Calculations on Au_Ni in Ni₃Si (R-3m) (+1.2% equibiaxial strain parallel to (111), Au doping level 4.17%) with DFT-PBEsol yield an electronic DOS in a window of about ±0.4 eV centered on the Fermi energy of 0.478 states/eV per atom.
With DFT (r2SCAN), we obtain for Mn₂SrAs₂ (P-3m1) (remark: not the ground state) an electronic DOS in a window of about ±0.2 eV centered on the Fermi energy of 0.782 states/eV per atom, a spin polarisation near the Fermi level of -36.68 % and a largest on-site spin moment of 3.190 μB. In experiments on Mn2SrAs2 (trigonal CaAl2Si2-type, P-3m1), the ordered moment is 3.6 μB (for Mn, neutron diffraction).
Calculations on Zn5SSe2Te2 (Cm) with DFT-PBE (remark: doubtful) yield a hole effective mass (harmonic mean over directions) of 0.213 m0.
Calculations on CuAu₂ (P-3m1) with SevenNet-0 (machine-learned potential) yield a formation enthalpy of -0.01 eV per atom.